crystal & symmetry & system & lab value & theory & remark & result \\
\hline
Sr6AlGaN6 & P-6 & - & - & PW91 & - & electron effective mass 0.19 electron masses \\
alpha-elemental iron & - & (111) surface, 7.3 Å film & - & PBE & - & magnetic moment 2.5 μB per atom \\
Ni3O4 & Fd-3m & Mn substituting for Ni (4-fold site), 1 in 12 & - & PBEsol & doubtful: the average over energy may be far from the value at the Fermi level itself, and can even change the other way & spin polarisation near the Fermi level -53.34 % \\
cubic TaOs2Al & Fm-3m & - & - & PET-OMAD-S (machine-learned potential) & - & formation energy -0.5 eV per atom \\
monoclinic Ni2Cu2Al3 & C2/m & - & - & EAM (force field) & without LO-TO splitting & highest zone-center phonon 287 cm⁻¹ \\
trigonal Ru2PtNi & P3m1 & (11-20) surface, 6.7 Å film & - & PBEsol & - & work function 4.8 eV \\
2H-WSSe & P6_3mc & 2D sheet, 2 layers & - & GLLB-SC & doubtful & electron effective mass 0.62 electron masses \\
monoclinic SnPtSSe3 & Pm & neutral oxygen interstitial (O_i), 24-atom cell, from the pure elements & - & LDA & doubtful: it includes the strain energy of another functional's geometry & formation energy -0.8 eV \\
NiSi2 & Fm-3m & (111) surface, 15.6 Å film & NiSi2 (Fm-3m): work function = 5.03 eV & PBEsol & - & work function 4.6 eV \\
monoclinic Co4HfZrSi4 & C2/m & - & - & PBE & - & formation energy -0.8 eV per atom \\
Zr2AlC MAX phase & P6_3/mmc & neutral zirconium-on-aluminum antisite defect (Zr_Al), 32-atom cell, from the pure elements & - & MACE-MPA-0 (machine-learned potential) & - & formation energy 0.7 eV \\
orthorhombic FeTeSe & Pmn2_1 & manganese-on-iron substitution (Mn_Fe), 25% Mn & - & LAK & doubtful: the moment doesn't fit the electron count, so bands are partly filled on this k-mesh & net spin moment of the cell 8.779 μB; largest spin moment on one atom 3.296 μB \\
tetragonal ditantalum silicide & I4/mcm & arsenic-on-silicon substitution (As_Si), 1 in 8 & - & r²SCAN+rVV10 & - & substitution energy 0.9 eV \\
fcc palladium & - & - & volume = 14.75 Å³/atom (diffraction) & r²SCAN & - & volume 15 Å³ per atom \\
tetragonal LaNi2Ge2 & I4/mmm & - & - & MACE-MPA-0 (machine-learned potential) & - & formation energy -0.7 eV per atom \\
monoclinic MgZn2Cd3O6 & Cm & - & - & PBE+D3 & - & hole mass (harmonic mean over directions) 0.281 m_e; energy of mixing from MgZn5O6 and MgCd5O6 in the Cm structure 14.78 meV/atom \\
triclinic In2PAs & P1 & neutral indium-on-arsenic antisite defect (In_As) (site 3 of 3), 24-atom cell, from the pure elements & - & PBEsol & doubtful & formation energy 1.8 eV \\
CsAuBr3 perovskite & I4/mmm & (100) surface, 15.9 Å film & bulk CsAuBr3 (I4/mmm): band gap = 1.6 eV & PBE & - & computed band gap 1.1 eV \\
cubic RuGe & Pm-3m & (110) surface, 17.2 Å film & - & r²SCAN & doubtful: it includes the strain energy of another functional's geometry & surface energy 1.4 J/m² \\
RuCo2NiSi8 & P4/mmm & Ga substituting for Co, 1 in 4 & - & LDA & - & density of states within about 0.4 eV of the Fermi level 0.276 states/eV per atom \\
monoclinic Al2B3As4P & Cm & - & - & PET-MAD-S 1.6+D3(BJ) (machine-learned potential) & - & formation energy -0.2 eV per atom \\
YPtSb & F-43m & (110) surface, 6.9 Å film & - & PBEsol & doubtful & work function 3.8 eV \\
GeBi2Te4 & - & 2D sheet, under +1% of biaxial strain in its plane & - & PBEsol & - & ionization energy 5.2 eV \\
hexagonal HfTaN2 & P-6m2 & neutral vacant hafnium site (Va_Hf), 36-atom cell & - & PBE & - & density of states within about 0.4 eV of the Fermi level 0.289 states/eV per atom \\
C & - & sheet & - & CHGNet 0.3.0 (machine-learned potential) & - & mean in-plane Young's modulus of the sheet 225.1 N/m \\
chalcopyrite magnesium silicon nitride & - & gallium-on-magnesium substitution (Ga_Mg), 1 in 10 & - & r²SCAN & - & lattice constant a 4.547 Å; lattice constant c 8.131 Å; mean distance from the doped site to its 4 nearest neighbours 2.013 Å; change in volume per atom -0.327 % \\
monoclinic Al7PAs6 & Cm & germanium-on-aluminum substitution (Ge_Al) (site 1 of 4), 1 in 14 & - & r²SCAN & doubtful: it includes the strain energy of another functional's geometry & substitution energy 2.1 eV \\
TiFe & - & (110)-oriented slab, about 12 Å thick & - & r²SCAN & - & computed band gap 0.0 eV \\
rhombohedral HfZrRu2Sb2 & R3m & (11-20) surface, 4.4 Å film & - & PET-OMAD-S (machine-learned potential) & - & surface energy 1.5 J/m² \\
MgZnSSe & Pmm2 & Sb substituting for Zn, 1 in 8 & - & PBE & - & net spin moment of the cell 0.997 μB; largest spin moment on one atom 0.229 μB \\
Ru2Al3 & - & (001)-oriented slab, about 7 Å thick, with Cu for the outermost Al & - & PW91 & - & work function 4.7 eV \\
RbNaF2 & P4/mmm & (110) surface, 10.6 Å film & - & r²SCAN & - & electron affinity 0.5 eV \\